monoclinic MgO6Sr5 (C2/m, no. 12), (100) biaxial strain, ε = +1% by optB88-vdW => computed smallest direct gap 3.524 eV
rhombohedral GeSi2Sn2 (R3m, no. 160), uniaxial strain ∥ [0001]: -1.6% by LAK (remark: doubtful: the gap is so narrow that the bands may be crossed or inverted) => computed smallest direct gap 0.032 eV
orthorhombic Mg3MoP4 (Pmn21, no. 31), uniaxial strain ∥ [100]: -0.5% by TM => computed smallest direct gap 0.984 eV
tetragonal AgBS2 (I-42d, no. 122), -3% biaxial (001) strain at constant perpendicular cell length by LAK => computed smallest direct gap 2.623 eV
rhombohedral Al2As5In3 (R3m, no. 160), P = 3 GPa by r²SCANh => computed smallest direct gap 1.425 eV
orthorhombic AsMgPSi (I212121, no. 24) by r²SCANh => computed smallest direct gap 2.015 eV
rhombohedral ILiMgTe (R3m, no. 160) by DFT (LDA) => computed smallest direct gap 2.909 eV
In2GaAlO6 (P-6m2), +2.4% biaxial strain in the (0001) plane by PBEsol+D3(BJ) => computed smallest direct gap 1.898 eV
monoclinic Ge6SSe2Te3 (C2, no. 5) by DFT-HSE06 => computed smallest direct gap 0.414 eV
Bi3SbSe2Te4 (R3m) by GW (G₀W₀@HSE06) => computed smallest direct gap 0.907 eV
triclinic Al2GaIn5O12 (P1, no. 1), (100) biaxial strain, ε = +2% by DFT-HSE06 => computed smallest direct gap 3.473 eV
orthorhombic AlGa2N4Sc (Cmmm, no. 65), (010) biaxial strain, ε = +2% by DFT-r2SCAN => computed smallest direct gap 0.871 eV
rhombohedral ClH6IO2 (R3m, no. 160) by HSE06+D3 => computed smallest direct gap 5.654 eV
Sr2Au2SSeF2 (P4mm) by DFT (LDA) => computed smallest direct gap 0.193 eV
2H delafossite AgAlO2, (0001) biaxial strain, ε = +2% by r²SCAN0 => computed smallest direct gap 5.286 eV
tetragonal KNa3Te2 (P-4m2, no. 115), at the lattice parameters of KNa3Se2 by DSH => computed smallest direct gap 4.191 eV
orthorhombic As2BeSi (Pna21, no. 33) by DFT-HSE06 => computed smallest direct gap 1.764 eV
AuBiW2O8 (P-1) by MGGAC => computed smallest direct gap 2.247 eV
trigonal AgCdLaSb2 (P3m1, no. 156), P = 1 GPa by DD-RSH-CAM => computed smallest direct gap 0.878 eV
Ba2In2O5 (Ima2), -1% biaxial strain in the (001) plane by DFT-HSE06 => computed smallest direct gap 2.259 eV [experiment: Ba2In2O5 (Ima2): optical gap 2.94 eV (at an unstated temperature, by diffuse reflectance spectroscopy, on a polycrystal)]
trigonal CaH6LaNa (P3, no. 143) by WC => computed smallest direct gap 3.267 eV
rhombohedral Al3InP4 (R3m, no. 160), at the lattice parameters of InAl3As4 by DD-r²SCANH => computed smallest direct gap 2.500 eV
monoclinic As2AuCs4Cu (C2/m, no. 12), P = 6 GPa by DFT-HSE06 => computed smallest direct gap 1.453 eV
tetragonal Cd5S2Se3 (I-4m2, no. 119) by DFT-HSE06 => computed smallest direct gap 1.707 eV